Task: estimate the PBEsol result for NbTiSi4 (Amm2).
Answer: heat of formation -0.6 eV atom⁻¹

Task: estimate the PBE result for palladium monogermanide (Pmma, no. 51) (remark: doubtful).
Answer: average v$_F$ 6.361 10⁵ m/s

Q: What does PET-OMat-S (machine-learned potential) give for tungsten mononitride (P6$_3$mc, no. 186)?
A: The relative energy E$_{rel}$ vs. the WC-type polymorph is 36.91 meV per atom.

Q: What does PET-MAD-S 1.6 (machine-learned potential) give for Hf2 Ni2 Sn1 (P4/mbm, no. 127)?
A: The atomic volume is 17 Å³ per atom.

Q: What does PBEsol give for ordered In$_{0.5}$Sc$_{0.5}$N (P3m1, no. 156) (P3m1 ordering, 38% unlike pairs) (remark: doubtful: it includes the strain energy of another functional's geometry)?
A: The heat of formation is -0.9 eV atom⁻¹.

Q: What does BLYP give for Fe3Co3Si2 (R3m) (+1% biaxial strain in the (0001) plane)?
A: The net spin moment is 1.3 Bohr magnetons per atom.
As measured, unstrained Fe1.5Co1.5Si (alloy, Fm-3m) has a saturation moment per atom of 1.405 μB (1.8 K, SQUID magnetometry).

Q: What does PBEsol give for ZnSnPAs (P3m1)?
A: The lowest zone-center optical phonon frequency (negative if imaginary) is 49.79 cm⁻¹.

Q: What does PBEsol give for Ga1 N4 Sc2 Y1 (I-4m2, no. 119)?
A: The atomic volume is 12 Å³ per atom.

Task: estimate the PBEsol result for Sn9Si7 (Pm).
Answer: ⟨d⟩ from the Sn site to its 4 NNs 2.701 Å

Q: What does PBEsol give for O5 Sn1 W1 (Pmc2$_1$, no. 26) (under biaxial strain of +2% in the (100) plane)?
A: The lattice parameter a is 3.553 Å, the b lattice parameter is 5.290 Å, the unit-cell parameter c is 12.80 Å, the density is 5.281 g/cc, the average distance from each atom to its closest neighbor is 1.861 Å and the longest O bond length in the first coordination shell is 2.041 Å.

Task: estimate the AM05 result for ordered Zr$_{0.5}$Ti$_{0.5}$H (Pmmm, no. 47).
Answer: lowest zone-center optical phonon frequency (negative if imaginary) 170.0 cm⁻¹

Q: What does PBEsol give for C5 Mo1 Si4 (P3m1, no. 156) (+2.4% [11-20] uniaxial strain)?
A: The mean ε$_{trans}$ is -0.507 %.

Q: What does SevenNet-0 (machine-learned potential) give for La5YO9 (R3) (+3.6% biaxial strain in the (0001) plane)?
A: The elastic strain energy is 23.72 meV per atom and the mean in-plane stress σ$_∥$ (positive = tensile) is 6.081 GPa.

Task: estimate the PET-OMAD-S (machine-learned potential) result for ordered HgS$_{0.6}$Se$_{0.4}$ (I-4m2, no. 119) (remark: without LO-TO splitting).
Answer: maximum zone-center phonon frequency (no LO-TO splitting) 255 cm⁻¹

Q: What does PBE+D3(BJ) give for Mo1 Nb1 S4 (P-6m2, no. 187) (+1% [11-20] uniaxial strain)?
A: The lattice parameter a is 3.224 Å, the unit-cell parameter c is 11.94 Å, the density is 4.867 g/cc, the average distance from each atom to its closest neighbor is 2.429 Å, the shortest Mo–X distance (X in the first shell) is 2.411 Å and the longest Mo bond length in the first coordination shell is 2.420 Å.

Task: estimate the WC result for L12 FeAu$_3$ (remark: not the ground state).
Answer: bulk modulus K 173 GPa